Simulation summary

LDA run on Y3ScO6 (Cmc21) finished: calculated largest energy gap near the Fermi level = 3.718 eV, calculated energy gap between occupied and unoccupied states = 3.718 eV
DD-PBE0 run on Cd2Zn4STe5 (P1) finished: calculated largest energy gap near the Fermi level = 1.559 eV, calculated energy gap between occupied and unoccupied states = 1.559 eV
LDA run on rhombohedral BiAlO3 (R3c), P at the Al position (PAl), 25% P finished: calculated largest energy gap near the Fermi level = 2.689 eV, calculated energy gap between occupied and unoccupied states = 2.689 eV
HISS run on Ni2B2ClF9 (P1), far pair (remark: not the ground state) finished: calculated largest energy gap near the Fermi level = 6.082 eV, calculated energy gap between occupied and unoccupied states = 6.082 eV, net spin magnetic moment per cell = 8 μ_B, maximum site-projected spin moment = 1.812 μ_B
HSE06 run on AgTl2AsSe4 (P1), Hg at the Ag position (HgAg), 1 in 4 finished: calculated largest energy gap near the Fermi level = 1.443 eV, calculated energy gap between occupied and unoccupied states = 0.000 eV
GW (G0W0@r²SCAN) run on Mg2AgF5 (Cmcm), neutral O interstitial, 48-atom cell (remark: doubtful) finished: calculated largest energy gap near the Fermi level = 4.246 eV
r²SCAN+D3(BJ)-ATM run on Cd2P2O7 (P-1), neutral Li interstitial defect (Li_{i}), 44-atom cell finished: calculated largest energy gap near the Fermi level = 3.573 eV, calculated energy gap between occupied and unoccupied states = 0.000 eV
PBEsol+D3(BJ) run on BaLa2ZnO5 (I4/mcm), Au at the Zn position (AuZn), 1 in 4 finished: calculated largest energy gap near the Fermi level = 2.494 eV, calculated energy gap between occupied and unoccupied states = 0.188 eV [experiment: BaLa2ZnO5 (I4/mcm): optical gap = 4.7 eV (roughly, from a Tauc plot for an indirect gap, at an unstated temperature, by diffuse reflectance, on a powder)]
r²SCAN+D3(BJ)-ATM run on InGaAl2P4 (I-42m), Ge substituting for Al, 1 in 16 finished: calculated largest energy gap near the Fermi level = 1.764 eV, calculated energy gap between occupied and unoccupied states = 0.000 eV
M06-SX run on Cu2ZnSnSe4 (I-42m), Au at the Cu position (AuCu), 1 in 8 (remark: doubtful) finished: calculated largest energy gap near the Fermi level = 0.758 eV [experiment: undoped Cu2ZnSnSe4 (kesterite, I-4): band gap = 1.05 eV (direct, at zone centre, diffuse reflectance and transmission)]
HISS run on Na5Co2S4Br (I4mm), neutral Na vacancy (14-fold site), 36-atom cell finished: calculated largest energy gap near the Fermi level = 2.855 eV, calculated energy gap between occupied and unoccupied states = 0.338 eV, net spin magnetic moment per cell = 1 μ_B, maximum site-projected spin moment = 2.485 μ_B
r²SCAN+rVV10 run on TlIn4I5 (Immm) finished: calculated largest energy gap near the Fermi level = 1.336 eV, calculated energy gap between occupied and unoccupied states = 1.336 eV
HISS run on Cd4Hg3Te7 (Cm), S at the Te position (STe) (site 1 of 7), 1 in 21 finished: calculated largest energy gap near the Fermi level = 0.936 eV, calculated energy gap between occupied and unoccupied states = 0.936 eV
HSE06 run on GaNbO4 (C2/m), Zn at the Ga position (ZnGa), 16.7% Zn finished: calculated largest energy gap near the Fermi level = 3.370 eV, calculated energy gap between occupied and unoccupied states = 1.788 eV, net spin magnetic moment per cell = 1 μ_B, maximum site-projected spin moment = 0.756 μ_B
HSE06 run on AlB4N5 (Imm2), neutral Al vacancy, 50-atom cell finished: calculated largest energy gap near the Fermi level = 3.186 eV, calculated energy gap between occupied and unoccupied states = 0.844 eV, net spin magnetic moment per cell = 1 μ_B, maximum site-projected spin moment = 0.298 μ_B
HSE06 run on NaAuC2 (P4/mmm), Ag at the Au position (AgAu), 1 in 16 finished: calculated largest energy gap near the Fermi level = 2.024 eV, calculated energy gap between occupied and unoccupied states = 2.024 eV